Computed values

[DFT-PBEsol] PdPtFeTe6 (space group No. 149): net magnetization = 0.05 μB/atom
[DFT-r2SCAN] BaNbS3 (space group Pm-3m), +1.5% biaxial strain in the (001) plane: V/N = 23.7 A^3/atom
[DFT-r2SCAN] CuGaSi2O6 (space group R3), -2% biaxial strain in the (0001) plane: V/N = 8.7 A^3/atom
[BEEF-vdW] Zr2VRh3 (space group No. 71): calculated band gap = 0.00 eV
[DFT-PBEsol] Sc6Cu4AlIn (space group Pmmm) (remark: doubtful: it relaxed to a cell whose proportions differ from the given one's by over 8%): V/N = 17.9 A^3/atom
[PET-OMat-S (machine-learned potential)] Tl2NaSmCl6 (space group Fm-3m) (remark: without LO-TO splitting): highest phonon wavenumber at q = 0 (without LO–TO splitting) = 284 cm⁻¹
[DFT (LDA)] HgInAsS (space group No. 160): calculated band gap = 0.00 eV
[rev-vdW-DF2] AuAlSe2 (space group No. 166): shear modulus (VRH average) = 19.40 GPa, Young's modulus (Voigt–Reuss–Hill average) = 52.75 GPa, Poisson's ratio (Hill) = 0.359
[PET-OMAD-S (machine-learned potential)] MgScPt4Ga2 (space group Amm2): formation energy = -0.85 eV/atom
[HSE12s] La3Y2LuO9 (space group No. 156), (10-10) in-plane biaxial strain of -1.5%: calculated band gap = 5.11 eV
[DFT-PBEsol] Zr3MoC4 (space group No. 166): C33 = 480.1 GPa, C44 = 203.9 GPa, Poisson's ratio (Hill) = 0.219, longitudinal wave speed c_L in a polycrystal = 8.391 km/s, isotropic aggregate V_S = 5.034 km/s, Debye temperature Θ_D from the average sound velocity = 724.7 K
[DFT-HSE06] Pd2CoNi4 (space group No. 44): density of states N(E) averaged over approximately E_F ± 0.2 eV = 0.321 states/eV per atom, spin polarization near the Fermi level = -33.60 %, highest spin moment of any atom = 2.303 μ_B
[PET-MAD-S 1.6 (machine-learned potential)] ordered Hf0.5Zr0.5B (space group No. 123): shear modulus (VRH average) = 94.61 GPa, Young's modulus (Voigt–Reuss–Hill average) = 236.6 GPa, C11 = 277.1 GPa, C12 = 120.0 GPa, C13 = 77.11 GPa, C33 = 318.3 GPa
[DFT-r2SCAN] HfTi2Se6 (space group No. 12): shortest center-to-vertex distance in the Ti coordination polyhedron = 2.515 Å, first-shell Ti bond distance (max.) = 2.600 Å
[DFT-PBEsol] Na2TcFCl5 (space group No. 107): formation energy = -1.31 eV/atom
[PET-MAD-S 1.6 (machine-learned potential)] ordered Ge1.5Si1.5N4 (space group No. 146), uniaxial strain ε = -1.5% along [0001]: V/N = 10.3 A^3/atom
[DFT-r2SCAN] L12 TiIr3 (space group Pm-3m), at 2 GPa: V/N = 14.2 A^3/atom; vs experimental value: TiIr3 (Pm-3m) at ambient pressure: volume 14.36 Å³/atom (diffraction)
[PET-OMat-S (machine-learned potential)] InAsS4 (space group No. 82): formation energy = -0.21 eV/atom
[DFT-r2SCAN] ScAl4N5 (space group Immm), -1.2% biaxial strain in the (001) plane: calculated direct band gap = 2.372 eV; vs experimental value: Sc0.20Al0.80N (wurtzite, P63mc): band gap 5.4 eV (film, optical absorption)
[DFT-r2SCAN] ordered Sr0.5Ca1.5CoAgN (space group No. 69): shear modulus (VRH average) = 42.54 GPa, Young's modulus (Voigt–Reuss–Hill average) = 108.0 GPa, Poisson's ratio (Hill) = 0.269, longitudinal wave speed c_L in a polycrystal = 5.161 km/s, isotropic aggregate V_S = 2.901 km/s, Debye temperature Θ_D from the average sound velocity = 362.0 K
[DFT-r2SCAN] MgMn2Hg2Te5 (space group No. 8), AFM, alternating (010) planes: highest spin moment of any atom = 4.374 μ_B, energy referenced to the solution from a ferromagnetic initial guess = -25.13 meV per Mn atom
[DFT-r2SCAN] ZrTaTi2Si4 (space group No. 47): unit-cell parameter a = 3.674 Å, unit cell dimension b = 4.509 Å, lattice parameter c = 7.577 Å, volumetric mass density = 6.353 g/cc, avg. NN distance r_NN = 2.621 Å
[DFT-r2SCAN] B19 VPt, +3.6% uniaxial deformation along [100], cell otherwise fixed: calculated band gap = 0.00 eV
[DFT-r2SCAN] Al7PSb6 (space group No. 119): isotropic aggregate V_S = 2.921 km/s, Debye temperature Θ_D from the average sound velocity = 318.1 K
[r²SCAN+D3(BJ)] C22H12S2 (space group No. 4), P = 2 GPa: first-shell C bond distance (max.) = 1.436 Å, relative volume change = -10.98 %
[v2-sregTM] Cu2ZnO4 (space group No. 227): net magnetization = 0.57 μB/atom
[DFT-PBEsol] Cs2GeBr4 (space group No. 139): V/N = 37.9 A^3/atom
[r²SCAN+rVV10] CdSn3Zn2O6 (space group Cmm2): V/N = 16.8 A^3/atom
[DFT-PBEsol] SrPbGe2O6 (space group No. 225), uniaxial strain ε = +0.75% along [111]: V/N = 11.3 A^3/atom
[LAK] Cd5BeS3Te3 (space group No. 8): CBM effective mass = 0.17 m0
[DFT-HSE06] ordered Al0.5In0.5TaO4 (space group No. 8), lattice parameters set to InFeTa2O8 values: avg. NN distance r_NN = 1.923 Å, mean distance between the aluminum site and the 6 closest atoms = 2.011 Å
[DFT-HSE06] CuV2O6 (space group Amm2): calculated band gap = 3.45 eV